{"formula": "IrNi5", "sg": "Cmmm, #65", "case": "-0.75% isotropic strain within the (010) plane", "xc": "DFT-PBEsol", "remark": "without LO-TO splitting", "highest-frequency Γ mode without LO–TO splitting [cm^-1]": 287}
{"formula": "CdAl4As4S", "sg": "R3m, #160", "case": "+1.5% isotropic strain within the (0001) plane", "xc": "DFT-PBEsol", "remark": "without LO-TO splitting", "highest-frequency Γ mode without LO–TO splitting [cm^-1]": 442}
{"formula": "Cu3TaS2Te2", "sg": "Cmm2, #35", "case": "-3% axial strain in the [010] direction", "xc": "DFT-r2SCAN", "remark": "without LO-TO splitting", "highest-frequency Γ mode without LO–TO splitting [cm^-1]": 408}
{"formula": "LaPdSb", "sg": "F-43m, #216", "case": "using the ErPdSb cell parameters", "xc": "DFT-PBEsol", "remark": "without LO-TO splitting", "highest-frequency Γ mode without LO–TO splitting [cm^-1]": 178}
{"formula": "Ba3SrNb2O9", "sg": "P-3m1", "case": "-1.2% biaxial strain in the (0001) plane", "xc": "DFT-r2SCAN", "remark": "without LO-TO splitting", "highest-frequency Γ mode without LO–TO splitting [cm^-1]": 836}
{"formula": "Sr5CaMg2Ag4", "sg": "I4/mmm, #139", "xc": "SevenNet-l3i5 (machine-learned potential)", "remark": "without LO-TO splitting", "highest-frequency Γ mode without LO–TO splitting [cm^-1]": 146}
{"formula": "HfPtO4", "sg": "I41md, #109", "xc": "SevenNet-l3i5+D3(BJ) (machine-learned potential)", "remark": "without LO-TO splitting", "highest-frequency Γ mode without LO–TO splitting [cm^-1]": 768}
{"formula": "SiO2", "sg": "P6322, #182", "expt.": "SiO2 (rutile (stishovite), P42/mnm): highest zone-centre phonon 967 cm⁻¹ (Raman scattering)", "xc": "r2SCAN+D4", "remark": "without LO-TO splitting", "highest-frequency Γ mode without LO–TO splitting [cm^-1]": 1275}
{"formula": "PbBi2ZrO6", "sg": "R3, #146", "xc": "DFT-PBEsol", "remark": "without LO-TO splitting", "highest-frequency Γ mode without LO–TO splitting [cm^-1]": 588}
{"formula": "Ag5Al", "sg": "P4/mmm", "case": "+1.5% uniaxial strain along [100]", "xc": "DFT-PBEsol", "remark": "without LO-TO splitting", "highest-frequency Γ mode without LO–TO splitting [cm^-1]": 251}
{"formula": "As4Se3", "sg": "R-3m", "case": "at 1.5 GPa", "xc": "DFT (LDA)", "remark": "without LO-TO splitting", "highest-frequency Γ mode without LO–TO splitting [cm^-1]": 262}
{"formula": "InGaAl2Sb2As2", "sg": "Cm, #8", "case": "+3.6% axial strain in the [010] direction", "xc": "PET-MAD-S 1.6 (machine-learned potential)", "remark": "without LO-TO splitting", "highest-frequency Γ mode without LO–TO splitting [cm^-1]": 335}
{"formula": "Cu3AsS4", "sg": "P-43m", "xc": "PET-MAD-S 1.6 (machine-learned potential)", "remark": "without LO-TO splitting", "highest-frequency Γ mode without LO–TO splitting [cm^-1]": 321}
{"formula": "21R-SiC", "sg": "R3m, #160", "case": "under uniaxial strain of +3.6% in the [1-100] direction, other dimensions fixed", "expt.": "unstrained SiC (3-layer polytype, F-43m): highest zone-centre phonon 795 cm⁻¹ (Raman)", "xc": "DFT-r2SCAN", "remark": "without LO-TO splitting", "highest-frequency Γ mode without LO–TO splitting [cm^-1]": 939}
{"formula": "SrLaAg2Sb2", "sg": "P-3m1, #164", "xc": "DFT-PBEsol", "remark": "without LO-TO splitting", "highest-frequency Γ mode without LO–TO splitting [cm^-1]": 173}
{"formula": "MgC2", "sg": "P42/mnm, #136", "case": "-0.5% isotropic strain within the (001) plane", "xc": "DFT-PBEsol", "remark": "without LO-TO splitting", "highest-frequency Γ mode without LO–TO splitting [cm^-1]": 1941}
{"formula": "Ca2Cu2SiGe", "sg": "P-6m2, #187", "case": "using the Ca2Zn2SiGe cell parameters", "xc": "HSE12+SOC", "remark": "without LO-TO splitting", "highest-frequency Γ mode without LO–TO splitting [cm^-1]": 259}
{"formula": "Ga3Al2N4P", "sg": "R3m, #160", "case": "+1% biaxial (10-10) strain at constant perpendicular cell length", "xc": "PET-OMAD-S (machine-learned potential)", "remark": "without LO-TO splitting", "highest-frequency Γ mode without LO–TO splitting [cm^-1]": 722}
{"formula": "SiSn", "sg": "P63mc, #186", "case": "-0.5% isotropic strain within the (0001) plane", "xc": "GFN1-xTB (tight binding)", "remark": "without LO-TO splitting", "highest-frequency Γ mode without LO–TO splitting [cm^-1]": 364}
{"formula": "LiCuGa2Se2S2", "sg": "C2, #5", "case": "-2.4% isotropic strain within the (010) plane", "xc": "DFT-PBEsol", "remark": "without LO-TO splitting", "highest-frequency Γ mode without LO–TO splitting [cm^-1]": 437}
{"formula": "Pt4ZnCuAl2", "sg": "Cmmm, #65", "xc": "DFT-PBEsol", "remark": "without LO-TO splitting", "highest-frequency Γ mode without LO–TO splitting [cm^-1]": 313}
{"formula": "4H-Ag", "sg": "P63/mmc", "case": "+2.4% uniaxial strain along [11-20], other dimensions held", "xc": "DFT (LDA)", "remark": "without LO-TO splitting", "highest-frequency Γ mode without LO–TO splitting [cm^-1]": 202}
{"formula": "ZrMo2N", "sg": "P4/nmm", "xc": "PET-MAD-S 1.6 (machine-learned potential)", "remark": "without LO-TO splitting", "highest-frequency Γ mode without LO–TO splitting [cm^-1]": 562}
{"formula": "CoGe", "sg": "Pnma, #62", "case": "-3% isotropic strain within the (010) plane", "xc": "DFT-PBEsol", "remark": "without LO-TO splitting", "highest-frequency Γ mode without LO–TO splitting [cm^-1]": 309}